First-principles data

Compound  Symmetry  System  Theory  Remark  Result  observed
gaseous SnH3Et  -  name: ethyltrihydridotin  binary-encounter-Bethe (BEB) theory on Hartree-Fock orbitals with an ωB97M-V threshold  not checked against measurements  peak total electron-impact ionization cross section 10.7 Å²; electron energy at the peak of the ionization cross section 65 eV  -
dication [Mg(H2O)6]²⁺ in water  -  octahedral, singlet  B3LYP-D4/C-PCM with no outer waters  -  highest harmonic wavenumber 3839 cm-1  -
tetragonal (P42/nmc) ZrO2 with Ce on 6.25% of the cation sites  -  clamped to the polar phase's (001) plane at -3% biaxial strain, in its own lowest orientation, one quasi-random Zr30Ce2O64 cell  DFT (LDA)  the same calculation in r2SCAN+rVV10 missed its lab check  mean static permittivity (at fixed strain) 33.8; static permittivity normal to the film (at fixed strain, with its fourfold axis along the film's normal) 21.0; lowest principal static permittivity (at fixed strain) 21.0; middle principal static permittivity (at fixed strain) 37.0; highest principal static permittivity (at fixed strain) 43.4  -
Σ29 [001](520) STGB in FCC Au  -  -  DFT-r2SCAN  not checked against measurements  work of cleaving the perfect crystal on the boundary's planes 2.20 J/m²  -
clean Si(001)-(2×1) surface  -  reaction SiH4(g) → SiH3* + H* (dissociative adsorption) at neighbouring atoms of two dimers in one row (bare Ge and bare Ge), 2.36 nm² cell  rev-vdW-DF2//r2SCAN+rVV10  r2SCAN+rVV10 missed its lab check on barriers; a state with two lone dangling bonds may have a lower, spin-polarized form  activation barrier (from the adsorbed state) 0.59 eV; transition-state energy (relative to the separated reactants) 0.26 eV; reverse barrier 1.29 eV; overall barrier (largest rise from any state to a later one) 0.59 eV  -
gas-phase ion-pair formation e⁻ + RuMe(CO)2 → RuMe(CO)⁻ + CO⁺ + e⁻  -  -  PBE0-D3(BJ)//ωB97X-D3(BJ)  not checked against measurements; a ground state's spin is unsure  thermochemical threshold energy at 0 K 14.63 eV  -
the gas-phase dissociation Ni(OMe)2 → Ni(OMe) + OCH3  -  -  ωB97M-V//ωB97X-D3(BJ)  not checked against measurements; unsure, as CCSD(T) disagrees  bond dissociation energy at 0 K 3.57 eV  -
diamond cubic elemental silicon  -  defect pair of a S substitutional and a Cl interstitial defect (S_Si–Cl_i), charge 0, spin 1/2, about Cs symmetry, nucleus: Si with 4 Si at 2.35 to 2.36 Å, 3.4 Å from the atom with the most spin  DFT-HSE06  the isotropic part lacks core polarization  isotropic ²⁹Si hyperfine coupling a -33.1 MHz; axial ²⁹Si hyperfine coupling b (A∥ = a + 2b) 1.48 MHz  -
amorphous SiO2 with 4.1 OH per nm²  -  band of the Hf-N stretch of N bonded to two C and Hf (mixed with the rock of CH3 bonded to N; the 2nd highest in wavenumber of 3 such; one mode per cell) at the reacting site after the step O-H* + Hf(NEtMe)4 → O-Hf(NEtMe)3* + HNEtMe, 1.5 nm² cell  r2SCAN+rVV10  one small patch, and a learned potential made the glass; the product may have lower forms  mean length of the stretching bonds 2.017 Å; Cartesian force constant between the bond's two atoms (along the bond) 19.2 eV/Å²; share of the named motion in the band 39 %  -
Sc4BCl6  #55  axes c < a < b  DFT-r2SCAN  -  lattice constant a 11.989 Å; lattice constant b 12.192 Å; lattice constant c 3.600 Å  a = 11.741, b = 12.187, c = 3.599 Å (diffraction, on the paper's own axes)
amorphous Al2O3 with 7.2 OH per 100 Å² of surface  -  reaction butanal → C4H7O* + H* (as an enolate), 1.11 nm² cell  rev-vdW-DF2//r2SCAN+rVV10  r2SCAN+rVV10 missed its lab check on barriers; one patch of a glass that a learned potential made; the slab has a lower form  transition-state energy (relative to the separated reactants) -0.06 eV  -
amorphous Si3N4 with 4.3 NH2 and 4.3 NH per nm²  -  reaction Ru(tmm)(CO)3 → Ru(tmm)(CO)2* + CO (Ru(tmm)(CO)3 = tricarbonyl(trimethylenemethane)ruthenium) at a full inhibitor layer of butyltrihydroxysilane (bound by Si(nBu)(OH)3 + NH2* → SiC4H11O3* + NH3; 3.4 per nm²), less one molecule per cell,, 1.16 nm² cell, gas at 10 Pa  transition-state theory on rev-vdW-DF2//r2SCAN+rVV10  not checked against measurements; its edge-sharing tetrahedra may be unusually reactive; one patch of a glass that a learned potential made; the reference layer relaxed to a lower form; the slab has a lower form; with estimated vibrations  log10 of the net rate per site in s⁻¹, ignoring competing reactions (150 °C) -20.5; log10 of the net rate per site in s⁻¹, ignoring competing reactions (250 °C) -16.6; log10 of the net rate per site in s⁻¹, ignoring competing reactions (350 °C) -14.0  -